Calculated properties

formula; symmetry; case; theory; remark; result; expt.
trigonal Ca3IrIn3Ge2; #157; -; PBEsol; -; density of states within about 0.4 eV of the Fermi level 0.514 states/eV per atom; -
monoclinic Zr2CoGe2(010) surface; #12; 5.9 Å thick; r²SCAN+rVV10; -; work function 4.3 eV; -
Hf2NbTe6; C2/m; sheet, 1 layer; HSE06+D3(BJ); -; density of states within about 0.2 eV of the Fermi level 0.370 states/eV per atom; -
hexagonal La2O2S(11-20) surface; -; 6.0 Å thick; r2SCAN; -; "mean distance to the nearest neighbour 2.436 Å; distance between the film's outermost nuclei 4.188 Å; shortest distance between two atoms 2.264 Å"; -
tetragonal Ru2CoAl2(101) surface; #139; 9.0 Å thick; PBEsol; -; surface energy 2.7 J/m2; -
Zn2WO4; C2/c; (001) surface, 10.8 Å film; PET-MAD-S 1.6 (machine-learned potential); doubtful: the cells may differ in a second way, such as a distortion that only some of them made, so their differences needn't come from the stated change; surface energy 0.8 J/m2; -
hexagonal diamond Si; -; substitutional Au impurity (AuSi), 1 out of 48; HSE06; doubtful; calculated widest gap near the Fermi level 0.223 eV; undoped Si (4H, P63/mmc): optical gap = 1.2 eV (single crystal)
Au6Ag5In; Immm; -; PBEsol; -; lowest optical phonon at the zone centre (negative if imaginary) 51.31 cm⁻¹; -
orthorhombic BaPd2Al(100) surface; #59; 6.5 Å thick; r2SCAN; -; surface energy 0.9 J/m2; -
InSbSe3; Cmc21; sheet, 2 layers; HSE06+D3; -; calculated smallest direct gap 1.475 eV; bulk InSbSe3 (Pnma): band gap = 0.92 eV (optical measurement)
Bi2Te3-type In2Te3; R-3m; Au substituting for In, 25% Au; r²SCAN+D3(BJ)-ATM; -; density of states within about 0.4 eV of the Fermi level 0.387 states/eV per atom; -
tetragonal Hf3Te2; #139; substitutional S impurity at the Te site (STe), S doping level: 10%; HSE06+D3(BJ); -; density of states within about 0.4 eV of the Fermi level 0.360 states/eV per atom; -